First-principles data

1. tetragonal cuprous mercuric iodide (P4̄2m): r2SCAN unit cell dimension a 6.099 angstrom, unit-cell parameter c 6.327 angstrom; vs measured: a = 6.08, c = 6.135 Å (diffraction)